DFT results

DFT (PBEsol) run on chalcopyrite-type LiPN2 finished: shear modulus (VRH average) = 97.99 GPa, VRH Young's modulus = 237.7 GPa, C11 = 262.7 GPa, C12 = 24.99 GPa, C13 = 117.1 GPa
SevenNet-l3i5 (machine-learned potential) run on Ga2AlNP2 (No. 44) finished: shear modulus (VRH average) = 39.15 GPa, VRH Young's modulus = 102.1 GPa, Poisson's ratio (Voigt–Reuss–Hill average) = 0.304, empirical-model Hv = 5.911 GPa, polycrystalline longitudinal sound velocity = 5.909 km s⁻¹, transverse sound velocity vt of the polycrystalline aggregate = 3.138 km s⁻¹
MACE-MPA-0 (machine-learned potential) run on tantalum vanadium titanium carbide Ta2VTiC2 (No. 156) finished: shear modulus (VRH average) = 76.57 GPa, VRH Young's modulus = 205.1 GPa, C11 = 405.7 GPa, C12 = 129.5 GPa, C13 = 113.3 GPa, C33 = 392.6 GPa
DFT (PBEsol) run on cadmium telluride CdTe finished: shear modulus (VRH average) = 14.05 GPa, VRH Young's modulus = 37.87 GPa, C11 = 52.70 GPa, C12 = 35.70 GPa, C44 = 19.68 GPa [lab value: shear modulus = 14.2 GPa, Young's modulus = 37 GPa (zincblende), C11 = 53.51 GPa (zincblende, 298 K), C12 = 36.8 GPa (cubic, single crystal), C44 = 20.18 GPa (single crystal, 300 K)]
PET-OMAD-S (machine-learned potential) run on C15 LaAl2 finished: shear modulus (VRH average) = 31.59 GPa, VRH Young's modulus = 80.93 GPa, C11 = 122.2 GPa, C12 = 31.24 GPa, C44 = 24.67 GPa, Poisson's ratio (Voigt–Reuss–Hill average) = 0.281 [lab value: C11 = 144 GPa]
PET-OMAD-S (machine-learned potential) run on potassium hydride KH (No. 225) finished: shear modulus (VRH average) = 10.78 GPa, VRH Young's modulus = 25.77 GPa, C11 = 30.99 GPa, C12 = 5.65 GPa, C44 = 9.67 GPa, Poisson's ratio (Voigt–Reuss–Hill average) = 0.195
PET-OMAD-S (machine-learned potential) run on hexagonal-diamond Ge (No. 194), 6 GPa finished: shear modulus (VRH average) = 44.53 GPa, VRH Young's modulus = 114.7 GPa, C11 = 153.3 GPa, C12 = 62.20 GPa, C13 = 51.08 GPa, C33 = 175.8 GPa [lab value: Ge (Fd-3m): shear modulus = 54.5 GPa (isotropic aggregate from single-crystal elastic constants), Young's modulus = 131.6 GPa (isotropic aggregate from single-crystal elastic constants)]
rev-vdW-DF2 run on BN (No. 187), 3 GPa finished: shear modulus (VRH average) = 107.1 GPa, VRH Young's modulus = 264.0 GPa, C11 = 949.8 GPa, C12 = 223.6 GPa, C13 = 2.56 GPa [lab value: BN (cubic, F-43m) at ambient pressure: shear modulus = 409 GPa (isotropic average); BN (phase not stated) at ambient pressure: Young's modulus = 83 GPa (ceramic, hot pressed, about 5% porosity)]
PET-OMAD-S (machine-learned potential) run on zinc-blende BP finished: shear modulus (VRH average) = 133.9 GPa, VRH Young's modulus = 313.9 GPa, C11 = 300.2 GPa, C12 = 89.05 GPa, C44 = 156.6 GPa, Poisson's ratio (Voigt–Reuss–Hill average) = 0.172 [lab value: shear modulus = 136 GPa, Young's modulus = 324 GPa, C11 = 315 GPa (zincblende), C12 = 100 GPa (293 K), C44 = 160 GPa (293 K), Poisson's ratio = 0.15 (polycrystal, derived from nanoindentation modulus and X-ray bulk modulus)]
DFT (PBEsol) run on In2AlP2Sb (No. 156) finished: shear modulus (VRH average) = 26.83 GPa, VRH Young's modulus = 69.92 GPa, C11 = 97.72 GPa, C12 = 40.67 GPa, C13 = 35.06 GPa, C33 = 115.9 GPa
MACE-MPA-0 (machine-learned potential) run on RuIr (P4/mmm) finished: shear modulus (VRH average) = 249.1 GPa, VRH Young's modulus = 616.5 GPa, C11 = 752.6 GPa, C12 = 157.8 GPa, C13 = 263.2 GPa, C33 = 650.1 GPa
CHGNet 0.3.0 (machine-learned potential) run on Ru3Mo intermetallic (No. 123), in the unit cell of W3Mo finished: shear modulus (VRH average) = 14.35 GPa, VRH Young's modulus = 41.96 GPa, C11 = 218.3 GPa, C12 = 154.1 GPa, C13 = 185.3 GPa, C33 = 192.9 GPa
DFT (LDA) run on Rb6Te2Se (No. 71) finished: shear modulus (VRH average) = 6.21 GPa, VRH Young's modulus = 16.49 GPa, ω_max(Γ) of the simulation cell = 107.0 cm-1, alloy formation enthalpy from the Fm-3m parent compounds Rb2Se and Rb2Te = 4.877 meV per atom, Poisson's ratio (Voigt–Reuss–Hill average) = 0.329, polycrystalline longitudinal sound velocity = 2.627 km s⁻¹
PET-OMAD-S (machine-learned potential) run on Ta2RuCu (P4mm) finished: shear modulus (VRH average) = 73.90 GPa, VRH Young's modulus = 199.2 GPa, C11 = 267.2 GPa, C12 = 214.7 GPa, C13 = 172.8 GPa, C33 = 308.0 GPa
DFT (PBEsol) run on sodium indium selenide NaInSe2 (No. 166), 4 GPa finished: shear modulus (VRH average) = 32.18 GPa, VRH Young's modulus = 81.95 GPa, C11 = 114.5 GPa, C12 = 41.96 GPa, C13 = 39.51 GPa
MACE-MPA-0 (machine-learned potential) run on GaBPSb (P3m1) finished: shear modulus (VRH average) = 41.78 GPa, VRH Young's modulus = 105.9 GPa, C11 = 145.5 GPa, C12 = 60.33 GPa, C13 = 30.47 GPa, C33 = 150.2 GPa
DFT (PBEsol) run on ordered Ga0.5In0.5N (No. 156) finished: shear modulus (VRH average) = 71.31 GPa, VRH Young's modulus = 185.6 GPa, C11 = 251.2 GPa, C12 = 108.3 GPa, C13 = 93.98 GPa
revTPSS run on rock-salt CsCl finished: shear modulus (VRH average) = 6.11 GPa, VRH Young's modulus = 15.70 GPa, C11 = 27.18 GPa, C12 = 4.68 GPa, C44 = 3.96 GPa [lab value: CsCl (CsCl structure, Pm-3m): shear modulus = 9.91 GPa (polycrystal, 298 K, Voigt-Reuss-Hill average of single-crystal constants, from single-crystal elastic constants); CsCl (cubic, Pm-3m): Young's modulus = 25 GPa (polycrystal, 293 K)]
PET-OMAD-S (machine-learned potential) run on zirconium platinum silicide ZrPtSi (No. 62) finished: shear modulus (VRH average) = 93.27 GPa, VRH Young's modulus = 238.2 GPa, Poisson's ratio (Voigt–Reuss–Hill average) = 0.277, polycrystalline longitudinal sound velocity = 5.281 km s⁻¹, transverse sound velocity vt of the polycrystalline aggregate = 2.933 km s⁻¹, Debye temperature (elastic) = 385.5 K
DFT (PBEsol) run on GaAlP2 (P3m1) finished: shear modulus (VRH average) = 47.78 GPa, VRH Young's modulus = 120.8 GPa, C11 = 155.8 GPa, C12 = 57.07 GPa, C13 = 41.12 GPa
PET-OMat-S (machine-learned potential) run on TiMoN (P3m1) finished: shear modulus (VRH average) = 103.0 GPa, VRH Young's modulus = 267.9 GPa, C11 = 412.1 GPa, C12 = 106.7 GPa, C13 = 147.8 GPa, C33 = 384.6 GPa
rSCAN run on NaCl-type RbI finished: shear modulus (VRH average) = 5.55 GPa, VRH Young's modulus = 14.17 GPa, C11 = 26.82 GPa, C12 = 2.52 GPa, C44 = 3.08 GPa [lab value: shear modulus = 5 GPa, Young's modulus = 13 GPa (polycrystal, 298 K), C11 = 25.83 GPa (NaCl structure, single crystal, 298 K, adiabatic, ultrasonic), C12 = 3.75 GPa (rock salt, single crystal), C44 = 2.8 GPa (rock-salt)]
DFT (PBEsol) run on cadmium selenide CdSe (No. 194) finished: shear modulus (VRH average) = 13.26 GPa, VRH Young's modulus = 37.44 GPa, relative energy vs. the wurtzite polymorph = 121.3 meV per atom, Poisson's ratio (Voigt–Reuss–Hill average) = 0.412, polycrystalline longitudinal sound velocity = 3.558 km s⁻¹, transverse sound velocity vt of the polycrystalline aggregate = 1.377 km s⁻¹ [lab value: CdSe (P63mc): shear modulus = 15.3 GPa, Young's modulus = 42 GPa, Poisson's ratio = 0.38 (polycrystal, 295 K, from pulse-echo speeds of sound), longitudinal speed of sound = 3.86 km/s (300 K); CdSe (hexagonal, class 6mm, P63mc): transverse speed of sound = 1540 m/s, or 1.54 km/s (piezoelectrically stiffened shear mode v4D)]
PET-OMAD-S (machine-learned potential) run on low cristobalite (SiO2), 6 GPa finished: shear modulus (VRH average) = 39.14 GPa, VRH Young's modulus = 91.43 GPa, C11 = 84.77 GPa, C12 = 36.61 GPa, C13 = 20.89 GPa, C33 = 87.62 GPa [lab value: SiO2 (P41212) at ambient pressure: C13 = -4.4 GPa (single crystal, Brillouin scattering); SiO2 (P43212) at ambient pressure: C11 = 59.4 GPa (Brillouin scattering), C12 = 3.8 GPa (Brillouin scattering), C33 = 42.4 GPa (Brillouin scattering); SiO2 (low cristobalite, P41212) at ambient pressure: Young's modulus = 65 GPa (296 K); SiO2 (α-cristobalite, P41212) at ambient pressure: shear modulus = 39.1 GPa (298 K, Voigt-Reuss-Hill average)]